First-principles data

Compound & Space group & System & experiment & Method & V/N [A^3/atom] \\
\hline
m-HfO$_{2}$ & - & - & volume = 11.53 Å³/atom (diffraction) & HSE & 11.4 \\
tetragonal MgZnTe$_{2}$ & I-42d, no. 122 & +1% (110) biaxial strain & - & GGA-PBEsol & 30.9 \\
Ga5P3As2 & I-4m2 & - & - & GFN1-xTB (tight binding) & 23.0 \\
hcp Ru & P6$_{3}$/mmc, no. 194 & +3% [11-20] uniaxial strain & unstrained Ru (P63/mmc): volume = 13.57 Å³/atom (diffraction) & GFN1-xTB (tight binding) & 14.3 \\
InScF6 & Fm-3m, cubic & - & - & r²SCAN & 17.0 \\
tetragonal MgCu$_{2}$SiTe$_{4}$ & I-42m, no. 121 & - & - & HSE & 28.0 \\
rhombohedral Rb$_{3}$WO$_{3}$F$_{3}$ & R3, no. 146 & - & - & r²SCAN & 19.0 \\
monoclinic Mg$_{2}$Hg$_{2}$Te$_{3}$Se & Cm, no. 8 & - & - & HSE & 32.6 \\
CsBeBr3 & C2/m & - & - & PET-OMat-S (machine-learned potential) & 36.3 \\
tetragonal Ti$_{4}$CuAg & P4/mmm, no. 123 & - & - & MACE-MPA-0 (machine-learned potential) & 16.3 \\
tetragonal FePb$_{2}$ & I4/mcm, no. 140 & - & - & r²SCAN & 22.9 \\
Ge6SiC & R3m & - & - & HSE & 19.7 \\